First-principles data

| Formula | Symmetry | System | Method | Result | measured |
|---|---|---|---|---|---|
| MgCN2 | P63/mmc | - | r2SCAN meta-GGA | calculated density 2.46 g/cc; E_coh 5.48 eV atom⁻¹ | - |
| VMg2Cl6 | P-31m | - | r2SCAN+U+rVV10 | net magnetization 0.00 μB/atom | - |
| CdTl2GeTe4 | I-42m | - | HSE06 hybrid DFT | calculated band-gap energy 0.71 eV | - |
| Mn2Ge | P4/nmm | - | r2SCAN meta-GGA | net magnetization 0.00 μB/atom | - |
| Ta2MnN4 | Fd-3m | - | r2SCAN meta-GGA | calculated band-gap energy 0.00 eV | - |
| LiSO3F | P1 | - | r2SCAN meta-GGA | bulk modulus K 5 GPa | - |
| BaMnC2O6 | R-3c | - | r2SCAN meta-GGA | net magnetization 0.00 μB/atom | - |
| SnSrF4 | P4/nmm | - | r2SCAN+rVV10 | calculated density 5.10 g/cc; formation energy ΔE_cp relative to the most competing phases 15 meV atom⁻¹; E_coh 4.85 eV atom⁻¹ | - |
| UB2O6 | C2/c | - | HSE06 hybrid DFT | calculated smallest direct band-gap energy E_g,dir 4.77 eV | - |
| CoF3 | C2/c | double counting: following, kelvin: 600 | PBEsol+DMFT at 600 K, paramagnetic | E_g (DMFT, paramagnetic) 4.2 eV; maximum persistent local magnetic moment along one axis in the paramagnetic state (DMFT) 3.8 Bohr magnetons; maximum DMFT instantaneous local moment √⟨m_z²⟩ 3.83 Bohr magnetons | - |
| RuNiYNaO6 | Pc | - | r2SCAN+U | calculated band-gap energy 0.10 eV | - |
| NiHf2 | I4/mcm | - | DFT (PBE) | V/N 18.0 Å³/atom | volume = 17.95 Å³/atom (diffraction) |
| GdAsO4 | Cmcm | - | DFT (PBE) | formation energy per atom -2.26 eV atom⁻¹ | - |
| RhZrNb2Se6 | P6322 | - | r2SCAN meta-GGA | formation energy per atom -1.03 eV atom⁻¹ | - |
| AlBaBO4 | P3c1 | - | G0W0 with spin-orbit coupling | calculated band-gap energy 7.27 eV | - |
| Fe2EuSi2 | I4/mmm | - | r2SCAN meta-GGA | V/N 16.2 Å³/atom | - |